First-principles data

Within r2SCAN+rVV10, GeSc$_{2}$SeTe$_{3}$ (Imm2, orthorhombic) is found to have a calculated direct band gap of 0.578 eV.
Within RPBE, Ba4GaTaO8 (C2/m) is found to have a calculated direct band gap of 3.391 eV.
In experiments on unstrained Nb2O5 (orthorhombic, Pbam), the band gap is 3.5 eV. niobium pentoxide (Nb$_{2}$O$_{5}$) (Pmm2, orthorhombic) (+3% biaxial strain parallel to (001)) was studied in HSE06@PBE, where its calculated direct band gap equals 3.735 eV.
AlGaAs$_{2}$ (P3m1, trigonal) (+1% biaxial strain parallel to (0001)) was studied in HSE06@PBE, where its calculated direct band gap equals 1.283 eV.
Within GW (G₀W₀@PBE), AlLaTe$_{3}$ (P3m1, trigonal) is found to have a calculated direct band gap of 1.026 eV.
Within HSE06@PBE, Hf$_{2}$SrBaO$_{6}$ (P4/mmm, tetragonal) (uniaxial strain ∥ [110]: +1%) is found to have a calculated direct band gap of 5.637 eV.
HfCd$_{2}$GeO$_{6}$ (R3, rhombohedral) (external pressure of 4 GPa) was studied in DFT (PBEsol), where its calculated direct band gap equals 2.186 eV.
Within HSE06@PBE, a sheet of molybdenum disulfide (MoS$_{2}$) is found to have a calculated direct band gap of 2.389 eV.
Experiment gives unstrained BaTiO3 (Pm-3m) a band gap of 3.41 eV (thermal gap from high-temperature equilibrium conductivity (above 600 C), conductivity minimum vs PO2). cubic BaTiO3 (Pm-3m) (+2.4% biaxial strain in the (001) plane, other dimensions held) was studied in GW (G₀W₀@LDA), where its calculated direct band gap equals 3.096 eV.
InBAl$_{2}$N$_{4}$ (Cm, monoclinic) was studied in DFT (PBEsol), where its calculated direct band gap equals 1.790 eV.
Ge4SSe3 (Pm) was studied in HSE06 hybrid DFT, where its calculated direct band gap equals 1.584 eV.
Measurements on ZnSe0.5Te0.5 (alloy, F-43m) find a band gap of 2.12 eV. Zn$_{2}$SeTe (R3m, rhombohedral) was studied in HSE06@PBE, where its calculated direct band gap equals 1.234 eV.
B$_{3}$Al$_{2}$As$_{5}$ (C2, monoclinic) was studied in HSE06@PBE, where its calculated direct band gap equals 2.312 eV.
Within DFT (PBE), Bi$_{2}$Mg$_{2}$Ca (P$\bar{3}$m1, trigonal) (+1% axial strain along [1$\bar{1}$00] at fixed cross-section) is found to have a calculated direct band gap of 0.472 eV.
Al$_{2}$GaP$_{3}$ (Cm, monoclinic) (uniaxial strain ∥ [001]: +3%) was studied in PBE0@PBE, where its calculated direct band gap equals 3.182 eV.
MgCaNF (I$\bar{4}$m2, tetragonal) was studied in DFT (PBE), where its calculated direct band gap equals 0.978 eV.
Pb$_{2}$GeSiO$_{8}$ (C2/m, monoclinic) was studied in HSE06@PBE (remark: doubtful: the step to a band edge, which was taken from another method's bands, may not hold here), where its calculated direct band gap equals 0.249 eV.
Experimentally, unstrained CaF2 (fluorite, Fm-3m) has a smallest direct gap of 11.7 eV (single crystal, Γ15-Γ1 interband transition, above exciton peak, reflection spectra). cubic calcium fluoride (biaxially strained by +1% in the (111) plane, cell otherwise fixed) was studied in AM05, where its calculated direct band gap equals 7.482 eV.
SnTiS$_{4}$ (I$\bar{4}$, tetragonal) (uniaxial strain ∥ [001]: +3%) was studied in GW (G₀W₀@PBE), where its calculated direct band gap equals 2.274 eV.
MgSiAs$_{2}$O$_{8}$ (Amm2, orthorhombic) (uniaxial strain ∥ [010]: +2%) was studied in GW (G₀W₀@PBE), where its calculated direct band gap equals 4.705 eV.
Pt$_{3}$Cs$_{2}$S$_{2}$Se$_{2}$ (Fmm2, orthorhombic) (+3% axial strain along [100] at fixed cross-section) was studied in DFT-LDA, where its calculated direct band gap equals 1.469 eV.
Within HSE06@PBE, AlGa$_{6}$As$_{6}$Sb (Cm, monoclinic) (external pressure of 4 GPa) is found to have a calculated direct band gap of 1.415 eV.
Experiment gives CaO (Fm-3m) a smallest direct gap of 6.88 eV (NaCl structure, 2 K, at X). Within MS2, calcium oxide (CaO) is found to have a calculated direct band gap of 4.430 eV.
Experimentally, unstrained In2S3 (β, tetragonal, spinel type, I41/amd) has a smallest direct gap of 2.03 eV. γ-indium sulfide (+2% biaxial strain parallel to (0001)) was studied in HSE06@PBE, where its calculated direct band gap equals 1.809 eV.
In experiments on YPO4 (I41/amd), the optical gap is 8.55 eV (powder, 7 K, exciton peak in VUV luminescence excitation spectrum). Within HSE06 hybrid DFT, tetragonal yttrium phosphate is found to have a calculated direct band gap of 8.056 eV.
AgKBr$_{2}$ (P$\bar{3}$m1, trigonal) (+1.5% biaxial strain parallel to (0001)) was studied in HSE06@PBE, where its calculated direct band gap equals 3.679 eV.
Zr$_{2}$CaPbO$_{6}$ (P4/mmm, tetragonal) was studied in r2SCAN meta-GGA, where its calculated direct band gap equals 3.854 eV.
Within HSE06@PBE, Mo$_{2}$SSe$_{2}$Te (P3m1, trigonal) (+1.5% biaxial strain parallel to (0001)) is found to have a calculated direct band gap of 1.849 eV.
A sheet of SnGeSe$_{2}$ (uniaxial strain ε$_{yy}$ = +0.8%, y in-plane and ⊥ shortest lattice vector) was studied in HSE06 hybrid DFT (remark: doubtful: the k-points may have missed a band edge, or a crossing of bands), where its calculated direct band gap equals 1.515 eV.
GeTiO$_{3}$ (Amm2, orthorhombic) was studied in PBE0, where its calculated direct band gap equals 4.099 eV.
Within HSE06@PBE, PdCs$_{2}$I$_{2}$F$_{4}$ (C2/m, monoclinic) (+1.2% biaxial strain parallel to (010)) is found to have a calculated direct band gap of 1.442 eV.
Within DFT-LDA, a sheet of InGaSeTe (+1.2% biaxial strain in its plane) is found to have a calculated direct band gap of 0.402 eV.